Calculated properties

Ni2Mn2P2O (I4/mmm) was studied in r2SCAN+rVV10, where its density equals 6.02 g/cm³, its energy above competing phases equals 151 meV/atom, its cohesive energy equals 4.69 eV/atom and its states at Fermi level equals 0.51 per eV per atom.
Within r²SCAN, B2 OsHf is found to have a volume of 17.1 Å³ per atom. When OsHf (Pm-3m) is measured, the volume is 16.99 Å³/atom (diffraction).
KNaSi8 (P2/m) was studied in r2SCAN+rVV10, where its energy above competing phases equals 80 meV/atom.
Within HSE06, CaB2O4 (Aea2) is found to have a calculated least direct gap of 7.29 eV.
Within PBEsol, at 300 K with vibrations, KGaTeO5 (P-1) is found to have a volume at 300 K with vibrations by PBEsol of 15.29 Å³ per atom.
Within r²SCAN, Nd5GaSb3 (P63/mcm) (remark: 4f moments left out) is found to have a net moment of 0.00 μB per atom.
Pb2OBrCl (Cmme) was studied in r2SCAN+rVV10, where its density equals 7.10 g/cm³, its energy above competing phases equals 35 meV/atom and its cohesive energy equals 3.66 eV/atom.
Fe3NiSb4 (P63/mmc) was studied in r²SCAN, where its magnetisation with spins free to turn equals 0.00 T and its lead of the lowest order, collinear or not, over parallel spins equals 90 meV per magnetic atom.
KIOF4 (Cm) was studied in r²SCAN, where its net moment equals 0.00 μB per atom.
SbH3 (P213) was studied in r2SCAN+D4, where its volume equals 17.8 Å³ per atom.
AuCa (Cmcm) was studied in r²SCAN, where its density equals 7.81 g/cm³, its energy above competing phases equals -43 meV/atom, its cohesive energy equals 3.60 eV/atom and its states at Fermi level equals 0.63 per eV per atom.
Within r²SCAN, CdNa2O2 (Pbcn) is found to have a calculated band gap of 1.48 eV.
BaCsCl3 (P4/nmm) was studied in HSE06, where its calculated least direct gap equals 6.60 eV.
Within r²SCAN, MoNiP2 (P63/mmc) is found to have a volume of 13.4 Å³ per atom.
Within an optimally tuned hybrid with spin-orbit coupling, Tl2HgO2 (C2/m) is found to have a calculated band gap of 1.77 eV.
CoV (P4/mmm) was studied in PBE, where its net moment equals 0.00 μB per atom.
Within r2SCAN+U, Li5CoCl8 (Immm) is found to have a calculated band gap of 0.99 eV.
MoFe2O6 (I4/mmm) was studied in PBE, where its density equals 1.89 g/cm³, its energy above competing phases equals -5 meV/atom and its cohesive energy equals 5.45 eV/atom.
Within PBE, HfTaReOs (Pnma) is found to have a volume of 16.8 Å³ per atom.
InGdSr2Te4 (I4/mmm) was studied in r²SCAN, where its net moment equals 0.00 μB per atom.
Within r2SCAN+rVV10, InBaLiAs2 (I-4m2) is found to have a volume of 24.8 Å³ per atom.
NiCuF5 (P-1) was studied in r2SCAN+U, where its calculated band gap equals 0.00 eV.
Within r²SCAN, NbScO4 (Pc) is found to have a volume of 11.0 Å³ per atom.
CaMnPb (P4/nmm) was studied in r²SCAN, where its net moment equals 0.00 μB per atom.
Within r²SCAN, MnLuSi2 (I41/amd) is found to have an energy of formation of -0.59 eV per atom.
KPt4B4 (I4/m) was studied in PBE, where its volume equals 14.1 Å³ per atom.
Within r2SCAN+rVV10, NbBO4 (I41/amd) is found to have a net moment of 0.00 μB per atom.
LaHBr2 (P63/mmc) was studied in rev-vdW-DF2, where its volume equals 25.3 Å³ per atom.
Within r²SCAN, LiV3O6 (C2) is found to have a net moment of 0.40 μB per atom.
Within PBE, LiBiS2 (Fd-3m) is found to have a density of 5.32 g/cm³ and a cohesive energy of 3.31 eV/atom.
Within r2SCAN+rVV10, Tl4TeO5 (P-1) is found to have an energy of formation of -0.97 eV per atom.
MnI2·2H2O (I-4m2) was studied in r2SCAN+rVV10, where its energy of formation equals -0.97 eV per atom. Experiment gives MnI2(H2O)2 (phase not stated) a formation enthalpy of -201.4 kcal/mol (298 K).